Relaxed structures from a DFT study of Ti on Cd's site in CdTe (F-43m)

They can include metastable forms and reference structures, such as a clean host or a free molecule. Learned potentials proposed many of the starting structures, and made any amorphous part.

A periodic cell (Cd26Te27Ti, charge +2), relaxed in r2SCAN+rVV10:
54
Lattice="9.7754 0 -9.7754 0 9.7754 -9.7754 9.7754 9.7754 0" pbc="T T T"
Te 11.266 11.279 -18.064
Te 17.992 18.004 -17.992
Te 14.665 14.658 -17.909
Te 14.666 11.423 -14.662
Te 11.42 14.654 -14.667
Te 17.911 14.656 -14.66
Te 14.663 17.913 -14.663
Te 11.4 8.157 -14.643
Te 8.161 11.386 -14.643
Cd 6.526 6.532 -13.023
Cd 9.782 9.778 -12.995
Cd 13.022 13.027 -13.017
Te 11.391 4.906 -11.392
Te 8.14 8.144 -11.409
Te 14.645 8.156 -11.396
Te 4.907 11.391 -11.384
Te 11.402 11.405 -11.401
Te 8.159 14.646 -11.395
Te 14.658 14.66 -11.414
Te 18.046 11.294 -11.274
Te 11.343 18.006 -11.329
Cd 9.775 6.566 -9.776
Cd 6.554 9.78 -9.768
Cd 12.994 9.777 -9.777
Cd 9.775 13.015 -9.773
Ti 9.769 19.49 -9.784
Cd 6.48 3.3 -9.717
Cd 3.293 6.499 -9.71
Te 8.155 4.904 -8.164
Te 14.641 11.387 -8.164
Te 11.39 14.646 -8.155
Te 11.405 8.141 -8.142
Te 4.907 8.158 -8.148
Te 8.149 11.404 -8.146
Cd 6.48 0.071 -6.481
Cd 3.26 3.268 -6.515
Cd 9.706 3.305 -6.481
Cd 0.054 6.499 -6.477
Cd 6.511 6.516 -6.502
Cd 13.027 6.536 -6.526
Cd 3.285 9.741 -6.487
Cd 9.768 9.773 -6.55
Cd 6.535 13.03 -6.53
Te 4.888 4.872 -4.89
Te 8.157 8.149 -4.899
Te 11.386 11.385 -4.91
Cd 3.301 0.078 -3.296
Cd 0.065 3.299 -3.29
Cd 6.516 3.269 -3.258
Cd 3.275 6.515 -3.268
Cd 9.737 6.493 -3.287
Cd 6.493 9.735 -3.283
Cd 3.291 3.304 -0.057
Cd 6.488 6.498 -0.054

A periodic cell (Cd26Te27Ti, net moment 2 μB), relaxed in r2SCAN+rVV10:
54
Lattice="9.7754 0 -9.7754 0 9.7754 -9.7754 9.7754 9.7754 0" pbc="T T T"
Te 11.366 11.374 -17.955
Te 14.66 14.652 -17.92
Te 17.929 17.927 -17.93
Cd 9.773 6.526 -16.28
Cd 13.029 9.8 -16.293
Te 11.407 8.148 -14.662
Te 8.142 11.401 -14.662
Te 14.667 11.407 -14.661
Te 11.409 14.647 -14.673
Te 17.919 14.654 -14.659
Te 14.662 17.919 -14.663
Cd 9.775 3.259 -13.028
Cd 6.516 6.522 -13.033
Cd 13.038 6.526 -13.034
Cd 9.775 9.784 -13.031
Cd 16.298 9.786 -13.03
Cd 13.034 13.039 -13.029
Cd 9.794 16.292 -13.038
Te 11.402 4.888 -11.408
Te 8.142 8.142 -11.408
Te 14.662 8.144 -11.404
Te 4.889 11.408 -11.399
Te 11.401 11.4 -11.402
Te 17.951 11.375 -11.375
Te 8.151 14.662 -11.405
Te 14.662 14.657 -11.405
Te 11.401 17.933 -11.395
Cd 6.52 3.26 -9.781
Cd 13.019 3.264 -9.768
Cd 3.268 6.53 -9.771
Cd 9.775 6.528 -9.775
Cd 16.288 6.52 -9.772
Cd 6.52 9.785 -9.775
Cd 13.032 9.783 -9.772
Cd 9.778 13.046 -9.771
Ti 9.77 19.509 -9.778
Te 8.14 4.887 -8.15
Te 4.89 8.15 -8.139
Te 11.405 8.139 -8.144
Te 8.151 11.399 -8.148
Te 14.659 11.402 -8.147
Te 11.403 14.666 -8.144
Cd 6.514 0.006 -6.515
Cd 3.258 3.271 -6.517
Cd 9.769 3.262 -6.525
Cd 6.519 6.526 -6.511
Cd 13.038 6.523 -6.515
Cd 9.777 9.78 -6.513
Cd 6.523 13.04 -6.519
Te 4.887 4.884 -4.888
Te 8.151 8.138 -4.883
Te 11.406 11.401 -4.89
Cd 3.268 0.014 -3.257
Cd 6.52 3.27 -3.254

A periodic cell (Cd26Te27Ti, charge -2), relaxed in r2SCAN+rVV10:
54
Lattice="9.7754 0 -9.7754 0 9.7754 -9.7754 9.7754 9.7754 0" pbc="T T T"
Cd 13.025 13.008 -19.519
Cd 16.311 16.294 -19.521
Te 18.014 17.981 -18.023
Te 11.348 11.343 -17.946
Te 14.652 14.656 -17.91
Cd 9.786 13.029 -16.278
Cd 16.283 13.042 -16.279
Cd 13.052 16.299 -16.263
Cd 19.523 16.308 -16.309
Cd 16.334 19.481 -16.337
Te 11.394 8.133 -14.655
Te 8.132 11.379 -14.672
Te 14.662 11.4 -14.651
Te 11.409 14.662 -14.653
Te 17.911 14.667 -14.656
Te 14.65 17.959 -14.644
Cd 13.024 6.515 -13.018
Cd 9.769 9.782 -13.027
Cd 6.507 13.014 -13.031
Cd 13.037 13.041 -13.029
Cd 19.521 13.015 -13.028
Cd 9.806 16.308 -12.995
Cd 16.263 16.299 -13.042
Cd 12.955 19.479 -12.958
Te 11.399 4.86 -11.398
Te 8.137 8.13 -11.401
Te 14.658 8.132 -11.392
Te 17.972 11.332 -11.351
Te 4.869 11.38 -11.406
Te 11.396 11.402 -11.395
Te 8.134 14.644 -11.412
Te 14.653 14.663 -11.396
Te 11.25 18.01 -11.266
Cd 9.771 6.505 -9.768
Cd 6.508 9.779 -9.767
Cd 13.03 9.779 -9.767
Cd 16.29 13.006 -9.804
Cd 9.767 13.054 -9.76
Cd 12.979 16.32 -9.818
Ti 9.763 0.052 -9.75
Te 4.875 8.123 -8.156
Te 8.135 4.86 -8.147
Te 11.402 8.128 -8.137
Te 8.141 11.397 -8.136
Te 14.666 11.386 -8.133
Te 11.409 14.65 -8.128
Cd 3.259 3.244 -6.501
Cd 6.518 6.519 -6.521
Cd 3.264 9.77 -6.509
Cd 9.775 9.778 -6.503
Te 4.884 4.88 -4.881
Te 8.15 8.124 -4.882
Te 11.405 11.386 -4.869
Cd 6.521 9.766 -3.255

A periodic cell (Cd26Te27Ti, charge -2, net moment 2 μB), relaxed in r2SCAN+rVV10:
54
Lattice="9.7754 0 -9.7754 0 9.7754 -9.7754 9.7754 9.7754 0" pbc="T T T"
Cd 13.038 13.036 -19.533
Cd 16.309 16.305 -19.531
Te 17.997 17.968 -18.004
Te 11.402 11.388 -17.918
Te 14.666 14.664 -17.916
Cd 13.043 9.777 -16.278
Cd 9.783 13.035 -16.285
Cd 16.289 13.038 -16.287
Cd 13.047 16.301 -16.283
Cd 19.525 16.313 -16.308
Cd 16.331 19.514 -16.332
Te 11.397 8.135 -14.663
Te 8.137 11.392 -14.67
Te 14.664 11.407 -14.662
Te 11.413 14.659 -14.668
Te 17.917 14.664 -14.663
Te 14.664 17.942 -14.661
Cd 13.03 6.521 -13.027
Cd 9.777 9.785 -13.035
Cd 6.516 13.032 -13.031
Cd 13.039 13.037 -13.038
Cd 19.532 13.023 -13.037
Cd 9.804 16.298 -13.02
Cd 16.282 16.299 -13.042
Cd 12.996 19.516 -12.993
Te 11.399 4.867 -11.406
Te 8.144 8.14 -11.405
Te 14.664 8.134 -11.399
Te 4.878 11.394 -11.408
Te 11.402 11.404 -11.401
Te 17.933 11.368 -11.393
Te 8.142 14.66 -11.41
Te 14.657 14.667 -11.405
Te 11.324 17.967 -11.329
Ti 9.788 0.08 -9.765
Cd 9.776 6.515 -9.774
Cd 6.516 9.785 -9.771
Cd 13.037 9.782 -9.776
Cd 16.288 13.025 -9.801
Cd 9.778 13.056 -9.771
Cd 13.015 16.316 -9.793
Te 8.141 4.867 -8.154
Te 4.886 8.136 -8.149
Te 11.405 8.139 -8.145
Te 8.15 11.403 -8.146
Te 14.67 11.394 -8.143
Te 11.411 14.665 -8.136
Cd 3.264 3.259 -6.514
Cd 6.525 6.521 -6.519
Cd 9.774 9.78 -6.511
Te 4.888 4.885 -4.887
Te 8.155 8.13 -4.883
Te 11.411 11.394 -4.882
Cd 6.51 9.773 -3.268

A periodic cell (Cd26Te27Ti, charge -4), relaxed in r2SCAN+rVV10 with forces of up to 0.11 eV/Å left:
54
Lattice="9.7754 0 -9.7754 0 9.7754 -9.7754 9.7754 9.7754 0" pbc="T T T"
Te 18.131 18 -18.13
Te 11.402 11.385 -17.889
Te 14.677 14.706 -17.914
Cd 16.411 19.343 -16.429
Cd 16.287 13.066 -16.276
Cd 9.791 13.043 -16.249
Cd 13.102 16.364 -16.245
Te 11.374 8.114 -14.656
Te 8.1 11.375 -14.703
Te 11.433 14.709 -14.668
Te 17.928 14.697 -14.663
Te 14.681 18.046 -14.655
Te 14.657 11.418 -14.643
Cd 9.752 9.808 -13.053
Cd 16.25 16.34 -13.084
Cd 13.007 6.495 -13.006
Cd 6.48 12.966 -13.019
Cd 13.041 13.084 -13.027
Cd 9.845 16.328 -12.966
Cd 12.861 19.225 -12.866
Te 11.383 4.835 -11.38
Te 8.14 8.145 -11.397
Te 14.652 8.116 -11.376
Te 4.808 11.336 -11.439
Te 17.96 11.326 -11.378
Te 11.406 11.409 -11.408
Te 8.123 14.62 -11.438
Te 14.667 14.71 -11.401
Te 11.063 18.044 -11.119
Cd 16.264 12.981 -9.853
Cd 12.919 16.35 -9.887
Cd 9.756 6.5 -9.755
Cd 6.478 9.799 -9.774
Cd 13.05 9.806 -9.753
Cd 9.773 13.07 -9.763
Ti 9.758 0.17 -9.703
Cd 3.297 13.006 -9.734
Cd 6.591 16.306 -9.75
Te 8.112 4.842 -8.153
Te 4.862 8.105 -8.174
Te 11.398 8.144 -8.139
Te 8.14 11.401 -8.137
Te 14.696 11.38 -8.107
Te 11.447 14.628 -8.121
Cd 9.746 16.305 -6.595
Cd 6.509 6.516 -6.526
Cd 3.283 9.739 -6.486
Cd 9.784 9.803 -6.472
Cd 13.025 12.971 -6.48
Te 4.879 4.867 -4.876
Te 8.155 8.111 -4.884
Te 11.448 11.342 -4.807
Cd 6.502 9.745 -3.267
Cd 9.738 12.991 -3.281

A periodic cell (Cd26Te27Ti, charge -4, net moment 2 μB), relaxed in r2SCAN+rVV10:
54
Lattice="9.7754 0 -9.7754 0 9.7754 -9.7754 9.7754 9.7754 0" pbc="T T T"
Cd 13.053 13.04 -19.534
Te 18.075 18.019 -18.125
Te 14.661 14.703 -17.917
Te 11.518 11.446 -17.798
Cd 16.38 19.431 -16.394
Cd 9.785 13.047 -16.261
Cd 16.304 13.104 -16.291
Te 11.402 8.115 -14.661
Te 8.142 11.363 -14.693
Te 14.665 11.493 -14.662
Te 11.417 14.706 -14.664
Te 17.951 14.702 -14.659
Te 14.677 17.987 -14.647
Cd 6.486 12.959 -13.059
Cd 9.787 9.776 -13.039
Cd 19.476 12.975 -13.027
Cd 13.039 13.102 -13.022
Cd 9.783 16.309 -12.988
Cd 16.276 16.3 -13.047
Cd 12.926 19.434 -12.951
Te 11.384 4.837 -11.407
Te 14.654 8.124 -11.413
Te 8.152 8.152 -11.393
Te 17.914 11.275 -11.415
Te 4.849 11.363 -11.406
Te 11.412 11.426 -11.414
Te 8.111 14.617 -11.438
Te 14.667 14.701 -11.369
Te 11.2 18.017 -11.255
Cd 9.777 6.503 -9.773
Cd 6.507 9.781 -9.761
Cd 13.045 9.792 -9.793
Cd 16.303 12.973 -9.85
Cd 9.778 13.073 -9.776
Cd 6.566 16.312 -9.765
Cd 12.942 16.334 -9.817
Ti 9.865 0.256 -9.69
Te 8.144 4.838 -8.166
Te 11.4 8.165 -8.152
Te 4.884 8.117 -8.147
Te 8.139 11.429 -8.14
Te 14.705 11.366 -8.142
Te 11.433 14.637 -8.117
Cd 9.734 16.334 -6.606
Cd 6.522 6.482 -6.538
Cd 13.056 6.565 -6.499
Cd 9.759 9.791 -6.509
Cd 13.042 12.961 -6.514
Cd 3.329 9.737 -6.442
Te 4.883 4.856 -4.891
Te 8.137 8.123 -4.9
Te 11.408 11.37 -4.851
Cd 6.46 9.762 -3.318
Cd 3.24 6.481 -3.25

A periodic cell (Cd26Te27Ti, charge -1, net moment 3 μB), relaxed in r2SCAN+rVV10:
54
Lattice="9.7754 0 -9.7754 0 9.7754 -9.7754 9.7754 9.7754 0" pbc="T T T"
Cd 13.029 13.03 -19.534
Cd 16.3 16.298 -19.531
Te 17.973 17.949 -17.985
Te 11.386 11.378 -17.932
Te 14.658 14.654 -17.919
Cd 13.039 9.794 -16.281
Cd 9.784 13.033 -16.287
Cd 16.292 13.044 -16.289
Cd 13.045 16.298 -16.285
Cd 19.527 16.311 -16.303
Cd 16.322 19.518 -16.322
Te 11.399 8.139 -14.667
Te 8.136 11.395 -14.669
Te 14.665 11.411 -14.661
Te 11.412 14.656 -14.668
Te 17.92 14.661 -14.66
Te 14.663 17.932 -14.663
Cd 13.03 6.526 -13.029
Cd 9.776 9.786 -13.037
Cd 16.289 9.783 -13.04
Cd 13.039 13.043 -13.033
Cd 19.534 13.026 -13.031
Cd 9.804 16.302 -13.025
Cd 16.285 16.299 -13.04
Cd 13.008 19.522 -13.003
Te 11.4 4.872 -11.406
Te 8.143 8.142 -11.406
Te 14.665 8.136 -11.402
Te 4.879 11.398 -11.408
Te 11.403 11.402 -11.403
Te 17.938 11.367 -11.388
Te 8.146 14.661 -11.41
Te 14.665 14.662 -11.403
Te 11.347 17.952 -11.348
Ti 9.779 0.035 -9.771
Cd 9.776 6.519 -9.774
Cd 6.514 9.788 -9.772
Cd 13.04 9.783 -9.774
Cd 16.295 13.025 -9.792
Cd 9.779 13.053 -9.773
Cd 13.026 16.315 -9.792
Te 8.144 4.873 -8.149
Te 4.885 8.144 -8.145
Te 11.406 8.14 -8.144
Te 8.151 11.403 -8.147
Te 14.668 11.396 -8.14
Te 11.408 14.668 -8.142
Cd 3.258 3.266 -6.518
Cd 6.522 6.527 -6.518
Cd 9.778 9.784 -6.509
Te 4.888 4.886 -4.887
Te 8.153 8.135 -4.884
Te 11.413 11.398 -4.881
Cd 6.518 3.264 -3.254

A periodic cell (Cd26Te27Ti, charge +1, net moment 1 μB), relaxed in r2SCAN+rVV10:
54
Lattice="9.7754 0 -9.7754 0 9.7754 -9.7754 9.7754 9.7754 0" pbc="T T T"
Te 11.345 11.33 -18.002
Te 17.937 17.975 -17.959
Te 14.668 14.659 -17.915
Cd 9.801 6.524 -16.262
Cd 13.047 9.787 -16.277
Te 11.411 8.157 -14.653
Te 8.157 11.403 -14.652
Te 14.677 11.414 -14.653
Te 11.417 14.655 -14.663
Te 17.921 14.657 -14.653
Te 14.666 17.917 -14.659
Cd 6.52 6.525 -13.024
Cd 9.78 9.783 -13.013
Cd 13.037 13.036 -13.02
Te 11.404 4.902 -11.398
Te 8.14 8.145 -11.406
Te 14.66 8.154 -11.401
Te 4.901 11.412 -11.394
Te 11.403 11.406 -11.4
Te 8.16 14.667 -11.398
Te 14.666 14.657 -11.401
Te 17.988 11.335 -11.313
Te 11.413 17.977 -11.349
Cd 13.04 3.286 -9.79
Cd 9.773 6.548 -9.775
Cd 6.529 9.784 -9.77
Cd 13.017 9.783 -9.773
Cd 9.777 13.035 -9.769
Ti 9.78 19.494 -9.772
Cd 6.511 3.278 -9.744
Cd 3.29 6.513 -9.731
Te 8.149 4.899 -8.147
Te 11.406 8.142 -8.142
Te 4.9 8.155 -8.132
Te 8.149 11.401 -8.146
Te 14.649 11.403 -8.15
Te 11.394 14.665 -8.143
Cd 6.495 0.05 -6.491
Cd 3.254 3.276 -6.512
Cd 9.748 3.284 -6.506
Cd 6.52 6.527 -6.497
Cd 13.038 6.531 -6.519
Cd 9.771 9.777 -6.528
Cd 6.531 13.039 -6.52
Te 4.889 4.883 -4.886
Te 8.156 8.147 -4.878
Te 11.394 11.397 -4.896
Cd 3.292 0.055 -3.278
Cd 0.037 3.278 -3.258
Cd 6.527 3.28 -3.254
Cd 3.274 6.525 -3.262
Cd 9.777 6.52 -3.261
Cd 6.524 9.774 -3.251
Cd 6.504 6.517 -0.021

A periodic cell (Cd63Te64Ti, charge +2), relaxed in r2SCAN+rVV10:
128
Lattice="-13.0339 0 13.0339 0 13.0339 13.0339 -13.0339 13.0339 0" pbc="T T T"
Cd -6.515 6.52 0.006
Cd -3.294 3.295 0.054
Cd -9.74 9.748 0.056
Cd -3.294 0.059 3.293
Cd -6.53 3.273 3.268
Cd -0.061 3.299 3.295
Cd -9.766 6.509 3.268
Cd -3.27 6.532 3.27
Cd -12.983 9.747 3.297
Cd -6.507 9.768 3.274
Cd -9.743 12.989 3.291
Te -4.886 4.887 4.887
Te -8.146 8.144 4.888
Te -11.412 11.419 4.905
Te -14.653 14.654 4.906
Cd -6.515 0.01 6.517
Cd -9.765 3.272 6.504
Cd -3.268 3.272 6.53
Cd -13.029 6.52 6.519
Cd -6.515 6.516 6.518
Cd -0.003 6.52 6.517
Cd -16.291 9.783 6.531
Cd -9.762 9.768 6.526
Cd -3.268 9.767 6.51
Cd -6.517 13.033 6.517
Cd -9.779 16.294 6.53
Cd -13.032 13.036 6.565
Te -8.146 4.887 8.147
Te -4.885 8.146 8.148
Te -11.41 8.15 8.146
Te -8.145 11.415 8.146
Te -17.92 14.66 8.149
Te -14.654 17.924 8.146
Te -14.668 11.402 8.158
Te -11.4 14.67 8.156
Cd -9.734 0.064 9.737
Cd -12.976 3.296 9.741
Cd -0.045 9.746 9.743
Cd -3.29 12.986 9.744
Cd -6.503 3.274 9.768
Cd -16.29 6.535 9.778
Cd -9.762 6.532 9.764
Cd -3.265 6.51 9.767
Cd -19.54 9.783 9.78
Cd -13.027 9.783 9.78
Cd -6.525 9.768 9.764
Cd -16.286 13.044 9.782
Cd -9.78 13.03 9.781
Cd -13.039 16.291 9.782
Cd -6.53 16.294 9.778
Cd -9.777 19.544 9.781
Te -11.415 4.91 11.415
Te -8.145 8.149 11.412
Te -14.668 8.16 11.4
Te -17.91 11.402 11.4
Te -11.407 11.409 11.407
Te -4.904 11.418 11.414
Te -21.159 14.656 11.419
Te -14.661 14.665 11.408
Te -8.156 14.67 11.399
Te -17.919 17.925 11.412
Te -11.4 17.914 11.401
Te -14.65 21.168 11.414
Cd -9.74 3.298 12.978
Cd -6.517 6.52 13.029
Cd -13.034 6.57 13.034
Cd -3.291 9.746 12.981
Cd -16.288 9.783 13.041
Cd -9.78 9.783 13.026
Cd -19.502 13.035 13.038
Cd -13.034 13.036 13.034
Cd -6.565 13.036 13.033
Cd -16.286 16.291 13.029
Cd -9.781 16.29 13.04
Cd -13.032 19.512 13.036
Ti -13.034 26.061 13.032
Te -14.655 4.909 14.65
Te -24.546 14.559 14.556
Te -14.564 24.538 14.565
Te -17.922 8.151 14.659
Te -11.4 8.16 14.668
Te -21.162 11.418 14.658
Te -14.661 11.409 14.661
Te -8.157 11.402 14.668
Te -17.911 14.671 14.669
Te -11.407 14.663 14.661
Te -4.906 14.655 14.652
Te -21.188 17.916 14.67
Te -14.666 17.915 14.669
Te -8.147 17.925 14.656
Te -17.914 21.191 14.669
Te -11.414 21.17 14.657
Cd -9.778 6.534 16.29
Cd -13.041 9.783 16.288
Cd -6.528 9.783 16.289
Cd -16.287 13.029 16.288
Cd -9.781 13.043 16.287
Cd -19.536 16.295 16.291
Cd -13.027 16.29 16.288
Cd -16.288 19.544 16.289
Te -14.656 8.149 17.923
Te -17.921 11.413 17.925
Te -11.399 11.402 17.911
Te -21.187 14.672 17.914
Te -14.667 14.669 17.912
Te -8.146 14.659 17.921
Te -24.433 17.916 17.912
Te -17.92 17.928 17.925
Te -11.412 17.925 17.922
Te -21.176 21.182 17.922
Te -14.67 21.192 17.917
Te -17.913 24.437 17.913
Cd -9.775 9.783 19.537
Cd -13.037 13.033 19.505
Cd -16.288 16.293 19.54
Cd -19.55 19.554 19.551
Te -14.652 11.415 21.167
Te -17.913 14.672 21.189
Te -11.415 14.655 21.161
Te -21.179 17.929 21.179
Te -14.669 17.916 21.192
Te -24.429 21.191 21.186
Te -17.925 21.183 21.18
Te -21.186 24.437 21.188
Te -17.912 17.916 24.432
Te -21.186 21.192 24.435
Te -14.557 14.558 24.543
Te -24.532 24.542 24.537

A periodic cell (Cd63Te64Ti, net moment 2 μB), relaxed in r2SCAN+rVV10:
128
Lattice="-13.0339 0 13.0339 0 13.0339 13.0339 -13.0339 13.0339 0" pbc="T T T"
Cd -6.516 6.514 0.002
Cd -6.519 3.26 3.257
Cd -9.777 6.52 3.258
Cd -3.263 6.519 3.258
Cd -13.039 9.78 3.263
Cd -6.518 9.778 3.262
Te -4.889 4.886 4.886
Te -8.145 8.144 4.889
Te -11.403 11.411 4.888
Te -14.666 14.663 4.885
Cd -6.517 0 6.517
Cd -9.775 3.259 6.515
Cd -3.261 3.26 6.518
Cd -13.032 6.513 6.518
Cd -6.515 6.517 6.518
Cd -0.001 6.514 6.515
Cd -16.294 9.775 6.519
Cd -9.775 9.777 6.515
Cd -3.255 9.775 6.52
Cd -13.037 13.036 6.517
Cd -6.518 13.033 6.517
Cd -9.778 16.293 6.518
Te -8.146 4.886 8.145
Te -11.406 8.147 8.143
Te -4.885 8.144 8.148
Te -14.666 11.404 8.145
Te -8.145 11.403 8.148
Te -17.923 14.661 8.148
Te -11.407 14.662 8.146
Te -14.662 17.918 8.147
Cd -6.515 3.262 9.777
Cd -16.293 6.516 9.776
Cd -9.774 6.519 9.771
Cd -19.55 9.775 9.778
Cd -13.036 9.776 9.774
Cd -6.515 9.774 9.776
Cd -22.807 13.036 9.78
Cd -16.293 13.034 9.778
Cd -9.777 13.033 9.774
Cd -13.033 16.293 9.779
Cd -6.518 16.291 9.776
Cd -9.773 19.548 9.779
Cd -16.288 19.552 9.776
Te -11.408 4.889 11.4
Te -14.667 8.148 11.402
Te -8.145 8.143 11.404
Te -17.925 11.405 11.408
Te -11.406 11.402 11.403
Te -4.883 11.404 11.405
Te -21.18 14.669 11.408
Te -14.663 14.661 11.406
Te -8.148 14.66 11.404
Te -17.916 17.922 11.406
Te -11.404 17.921 11.408
Te -14.658 21.183 11.403
Cd -9.786 3.26 13.038
Cd -13.037 6.52 13.03
Cd -6.518 6.513 13.032
Cd -22.806 9.782 13.034
Cd -16.294 9.776 13.035
Cd -9.777 9.775 13.031
Cd -19.55 13.038 13.035
Cd -13.034 13.032 13.034
Cd -6.518 13.031 13.032
Cd -16.289 16.293 13.036
Cd -9.776 16.29 13.034
Cd -13.031 19.555 13.036
Cd -16.292 22.807 13.037
Ti -13.035 26.061 13.033
Te -24.471 14.636 14.634
Te -14.64 24.46 14.638
Te -14.667 4.89 14.659
Te -17.927 8.148 14.663
Te -11.407 8.145 14.66
Te -21.179 11.41 14.666
Te -14.663 11.402 14.664
Te -8.148 11.401 14.661
Te -17.918 14.663 14.665
Te -11.405 14.66 14.664
Te -4.89 14.662 14.66
Te -21.184 17.919 14.664
Te -14.658 17.923 14.664
Te -8.15 17.921 14.662
Te -17.921 21.176 14.663
Te -11.405 21.187 14.665
Cd -13.037 3.258 16.285
Cd -9.779 6.519 16.29
Cd -13.034 9.774 16.292
Cd -6.518 9.774 16.29
Cd -22.814 13.047 16.288
Cd -16.29 13.034 16.294
Cd -9.775 13.033 16.292
Cd -3.259 13.032 16.287
Cd -19.549 16.293 16.291
Cd -13.033 16.291 16.292
Cd -16.29 19.549 16.293
Te -14.663 8.143 17.922
Te -17.919 11.405 17.924
Te -11.404 11.401 17.921
Te -21.182 14.665 17.921
Te -14.66 14.662 17.923
Te -8.146 14.66 17.92
Te -24.44 17.918 17.916
Te -17.92 17.919 17.922
Te -11.405 17.92 17.92
Te -21.18 21.176 17.92
Te -14.663 21.178 17.925
Te -17.92 24.436 17.917
Cd -9.773 9.776 19.55
Cd -13.031 13.032 19.55
Cd -16.29 16.291 19.55
Cd -19.551 19.549 19.55
Te -14.658 11.404 21.183
Te -17.919 14.662 21.182
Te -11.403 14.661 21.18
Te -21.18 17.919 21.179
Te -14.663 17.918 21.183
Te -24.433 21.174 21.179
Te -17.923 21.177 21.181
Te -21.182 24.439 21.186
Cd -16.287 13.04 22.812
Cd -13.037 16.287 22.812
Cd -26.054 22.81 22.808
Te -17.92 17.918 24.438
Te -21.18 21.181 24.443
Te -14.634 14.633 24.467
Te -24.459 24.464 24.464
Cd -16.289 16.287 26.062

A periodic cell (Cd63Te64Ti, charge +1, net moment 1 μB), relaxed in r2SCAN+rVV10:
128
Lattice="-13.0339 0 13.0339 0 13.0339 13.0339 -13.0339 13.0339 0" pbc="T T T"
Cd -3.268 3.27 0.03
Cd -6.512 6.518 0.007
Cd -9.75 9.76 0.035
Cd -3.281 0.037 3.277
Cd -6.531 3.272 3.267
Cd -0.028 3.268 3.261
Cd -9.777 6.518 3.265
Cd -3.263 6.526 3.27
Cd -13.013 9.776 3.272
Cd -6.509 9.772 3.273
Cd -9.763 13.021 3.27
Te -4.888 4.887 4.888
Te -8.149 8.146 4.889
Te -11.408 11.414 4.894
Te -14.656 14.662 4.895
Cd -6.516 0.01 6.516
Cd -9.776 3.268 6.511
Cd -3.259 3.271 6.522
Cd -13.034 6.519 6.52
Cd -6.517 6.518 6.517
Cd -16.294 9.781 6.524
Cd -9.77 9.776 6.52
Cd -3.26 9.772 6.519
Cd -13.033 13.037 6.541
Cd -9.774 16.295 6.523
Te -8.149 4.888 8.144
Te -4.886 8.146 8.148
Te -11.409 8.152 8.144
Te -8.146 11.413 8.145
Te -17.917 14.666 8.144
Te -14.655 17.926 8.147
Te -14.667 11.407 8.152
Te -11.402 14.67 8.151
Cd -9.75 0.039 9.755
Cd -13.005 3.266 9.774
Cd -6.505 3.275 9.766
Cd -16.29 6.521 9.78
Cd -9.77 6.528 9.766
Cd -3.256 6.519 9.771
Cd -19.543 9.78 9.778
Cd -13.033 9.781 9.777
Cd -6.524 9.772 9.767
Cd -0.011 9.774 9.77
Cd -16.292 13.041 9.779
Cd -9.779 13.034 9.778
Cd -3.264 13.014 9.77
Cd -13.037 16.292 9.78
Cd -6.52 16.292 9.78
Cd -9.773 19.547 9.781
Te -11.41 4.903 11.408
Te -8.148 8.149 11.408
Te -14.667 8.155 11.402
Te -17.916 11.406 11.405
Te -11.408 11.408 11.406
Te -4.9 11.41 11.405
Te -21.164 14.669 11.406
Te -14.663 14.663 11.408
Te -8.152 14.667 11.404
Te -17.917 17.928 11.407
Te -11.403 17.919 11.405
Te -14.653 21.18 11.408
Cd -9.767 3.274 13.006
Cd -13.034 6.547 13.034
Cd -6.52 6.518 13.031
Cd -16.292 9.78 13.039
Cd -9.779 9.781 13.031
Cd -3.278 9.763 13.006
Cd -19.531 13.038 13.035
Cd -13.034 13.036 13.035
Cd -6.539 13.036 13.034
Cd -16.29 16.293 13.032
Cd -9.779 16.292 13.039
Cd -13.034 19.534 13.036
Ti -13.031 26.052 13.035
Te -24.486 14.591 14.587
Te -14.631 24.511 14.596
Te -14.659 4.902 14.66
Te -17.92 8.149 14.667
Te -11.401 8.155 14.668
Te -21.165 11.412 14.668
Te -14.663 11.407 14.662
Te -8.153 11.405 14.666
Te -17.916 14.669 14.667
Te -11.407 14.663 14.663
Te -4.905 14.666 14.663
Te -21.186 17.915 14.664
Te -14.665 17.919 14.667
Te -8.151 17.928 14.662
Te -17.919 21.186 14.665
Te -11.414 21.18 14.663
Cd -9.775 6.523 16.29
Cd -13.039 9.78 16.291
Cd -6.524 9.779 16.29
Cd -16.291 13.032 16.29
Cd -9.779 13.039 16.29
Cd -19.543 16.297 16.294
Cd -13.032 16.291 16.291
Cd -16.29 19.55 16.291
Te -14.656 8.148 17.927
Te -17.918 11.408 17.928
Te -11.402 11.402 17.916
Te -21.182 14.667 17.918
Te -14.666 14.666 17.917
Te -8.152 14.664 17.923
Te -24.438 17.911 17.909
Te -17.917 17.926 17.926
Te -11.412 17.926 17.922
Te -21.178 21.178 17.923
Te -14.665 21.193 17.915
Te -17.919 24.439 17.916
Cd -9.773 9.781 19.544
Cd -13.036 13.032 19.527
Cd -16.289 16.291 19.549
Cd -13.03 6.519 19.551
Cd -19.547 13.036 19.553
Cd -19.549 19.553 19.552
Te -14.654 11.409 21.178
Te -17.913 14.664 21.191
Te -11.413 14.66 21.172
Te -21.176 17.924 21.182
Te -14.661 17.91 21.195
Te -24.431 21.191 21.189
Te -17.919 21.178 21.183
Te -21.181 24.439 21.185
Te -17.913 17.914 24.441
Te -21.179 21.186 24.44
Te -14.613 14.589 24.517
Te -24.462 24.511 24.51
